First-principles data

Formula; Space group; experiment; Functional; Remark; Theoretical energy band gap [eV]
schafarzikite-type zinc antimonite; -; -; HSEsol; -; 3.50
Ni6Zn5Al; P2/m; -; DFT-r2SCAN; -; 0.00
rhombohedral KDyS2; R-3m; -; DFT-HSE06; 4f levels left out; 3.25
trigonal ordered Mg0.5Zn0.5Te0.5S0.5; P3m1; -; r²SCAN+rVV10; -; 2.13
chalcopyrite BeGeP2; -; -; evGW0; -; 1.89
triclinic bismuth niobate; -; optical gap 3.36 eV (at an unstated temperature, by diffuse reflectance, on a polycrystal); DD-RSH-CAM with spin-orbit coupling; -; 4.29
rhombohedral Ba8Sb10O27; R3; -; DFT-r2SCAN; -; 2.11
monoclinic Tl4SiS4; Cc; Tl4SiS4 (phase not stated): band gap 2.2 eV; DFT-HSE06; -; 2.47